First-principles data

1. Pb3HgMgTe5 (space group R3m, #160), under 6 GPa: MACE-MPA-0 (machine-learned potential) volume 29 Å³/atom
2. In3Ga5Se6S2 (space group P3m1, #156), (0001) in-plane biaxial strain of +1%: PET-OMAD-S+D3(BJ) (machine-learned potential) E_strained − E_unstrained 1.541 meV atom⁻¹, mean in-plane normal stress in the tension-positive convention 1.010 GPa
3. GeSe (space group F-43m): DFT-LDA D(E) averaged from about 0.2 eV below to about 0.2 eV above E_F 0.284 states/eV per atom, mean magnitude of the group velocity on the Fermi surface 4.668 10⁵ m/s, E − E_rocksalt 367.0 meV atom⁻¹
4. Au2BrF (space group I41md, #109): PBE+D3(BJ) Debye temperature Θ_D from the average sound velocity 91.31 K
5. Si3H (space group P-3m1, #164), (0001) in-plane biaxial strain of -1%: rev-vdW-DF2 (remark: without LO-TO splitting) highest optical phonon frequency at Γ 2113 1/cm
6. In3Cu5O4 (space group C2/m, #12): SevenNet-0 (machine-learned potential) volume 16 Å³/atom
7. In4AsN3 (space group P-43m, #215): PET-MAD-S 1.6 (machine-learned potential) G_Hill 41.38 GPa, Hill-averaged Young's modulus 109.8 GPa, elastic stiffness c11 140.3 GPa, elastic stiffness c12 88.20 GPa, elastic stiffness c44 56.43 GPa, Poisson's ratio (Hill) 0.327
8. perovskite cesium cadmium fluoride: HSE06@PBE computed smallest direct gap 6.628 eV
9. Hf3NbO8 (space group Amm2): MACE-MPA-0 (machine-learned potential) E_f -3.4 eV/atom
10. IGZO (space group R3m, #160), (0001) in-plane biaxial strain of +2.4%: GGA-PBE volume 12 Å³/atom
11. pyrargyrite silver thioantimonite, under 0.5 GPa: PET-OMat-S (machine-learned potential) volume 23 Å³/atom [measured: Ag3SbS3 (R3c) at ambient pressure: volume 21.91 Å³/atom (diffraction)]
12. anatase hafnium oxide (space group I41/amd, #141), +1% biaxial strain in (001), no Poisson relaxation: GGA-PBEsol (remark: without LO-TO splitting) highest optical phonon frequency at Γ 625 1/cm [measured: unstrained HfO2 (P21/c): highest zone-centre phonon 773 cm⁻¹ (Raman scattering)]